Task: estimate the DD-PBE0 result for tetragonal TiSnO3.
Answer: calculated largest gap near E_F 2.199 eV and calculated gap between the highest occupied and lowest unoccupied levels 2.199 eV
Experiment gives TiSnO3 (R-3) a band gap of 1.82 eV (powder, diffuse reflectance).

Q: What does mBEEF give for the (100) facet of MoZrSi [Pnma, #62] (13.9 Å film)?
A: The WF is 2.97 eV.

Q: What does HSE06 give for the (110) facet of Al2NiTa [P4/mmm, #123] (6.0 Å film)?
A: The WF is 4.59 eV.

Task: estimate the SCAN+rVV10 result for a neutral Hf monovacancy (9-fold site) in MoTaHf2Si2 [Pmn2_1, #31] (24-atom cell, from the pure elements) (remark: doubtful: it includes the strain energy of another functional's geometry).
Answer: defect formation enthalpy ΔH_f 5.21 eV

Q: What does PBEsol give for the (100) surface of Ga3Al2N2P3 [I-4m2] (7.2 Å film)?
A: The conduction band minimum below the vacuum level is 4.39 eV.

Q: What does rVV10 give for Mo3TiS7Te [P3m1, #156]?
A: The DOS within ~0.4 eV of E_F is 0.253 states/eV per atom, the spin polarization near the Fermi level is 19.55 % and the highest spin moment of any atom is 0.417 μB.

Task: estimate the LDA result for the (100) facet of Au2GeBi2 [P-1, #2] (7.9 Å film).
Answer: calculated band gap 0.00 eV

Q: What does r²SCAN give for the (11-20) surface of LiBaP [P63/mmc] (6.7 Å film)?
A: The IP is 3.06 eV.

Q: What does r²SCAN give for the (11-20) facet of AlMo2C [R3m, #160] (6.0 Å film)?
A: The DOS within ~0.2 eV of E_F is 0.818 states/eV per atom.

Task: estimate the B3LYP result for a neutral As antisite on the B site (site 1 of 2) in In2B2PAs3 [Cm, #8] (32-atom cell) (remark: doubtful).
Answer: calculated largest gap near E_F 0.876 eV and calculated gap between the highest occupied and lowest unoccupied levels 0.876 eV

Task: estimate the SevenNet-l3i5 (machine-learned potential) result for Cd4Sn4SeS5Te2 [I4mm].
Answer: volume 25.9 Å³ per atom

Task: estimate the PBEsol result for Ag2VTi3Zr6 [I4mm, #107] (remark: doubtful).
Answer: highest spin moment of any atom 0.633 μB

Q: What does r2SCAN+D3(BJ) give for MoYN3 [Pmc2_1, #26]?
A: The directional harmonic mean hole mass ⟨1/m_h*⟩⁻¹ is 1.100 m_0.

Q: What does SCAN+rVV10 give for neutral O in an interstitial position in Ni3PtCo2Fe2 [Pmm2, #25] (32-atom cell, from the pure elements) (remark: doubtful: it includes the strain energy of another functional's geometry)?
A: The defect formation enthalpy ΔH_f is -0.63 eV.

Q: What does PBEsol give for a neutral Nb monovacancy (site 2 of 5) in Al3Nb12Ti [Pmmm, #47] (32-atom cell)?
A: The DOS within ~0.4 eV of E_F is 1.034 states/eV per atom.

Task: estimate the PET-OMat-S+D3(BJ) (machine-learned potential) result for Na5Cs3Te8 [Cm, #8].
Answer: maximum zone-centre phonon frequency ω_max of the modelled cell 170.2 1/cm

Q: What does LDA give for a sheet of WReSe2S2 (remark: doubtful: it includes the strain energy of another functional's geometry)?
A: The mixing enthalpy ΔH_mix with respect to WReS4 and WReSe4 in the same 2D structure is -7.510 meV per atom.

Task: estimate the r2SCAN+rVV10 result for PdTiGe [P-6m2, #187] (remark: doubtful: it includes the strain energy of another functional's geometry).
Answer: heat of formation -0.67 eV per atom

Q: What does r²SCAN give for a two-dimensional crystal of ScBiTe3 [R3m, #160] (2 layers) (remark: doubtful)?
A: The conduction band minimum below the vacuum level is 5.21 eV.

Task: estimate the LDA result for the (100) facet of AgTeI [C2/m, #12] (10.9 Å film).
Answer: calculated smallest direct gap 0.285 eV

Q: What does PBEsol give for Sn2InY2 [P4/mbm, #127]?
A: The heat of formation is -0.65 eV per atom.

Task: estimate the HISS+SOC result for a two-dimensional crystal of silicon monotelluride [Cmc2_1, #36] (3 layers).
Answer: conduction band minimum below the vacuum level 3.72 eV

Task: estimate the HSE06 result for a neutral Al antisite on the Ga site (site 2 of 3) in AlGa3InP5 [P1, #1] (40-atom cell).
Answer: calculated largest gap near E_F 2.094 eV and calculated gap between the highest occupied and lowest unoccupied levels 2.094 eV

Task: estimate the LDA result for Al3V2 [P4/m, #83].
Answer: DOS within ~0.4 eV of E_F 0.734 states/eV per atom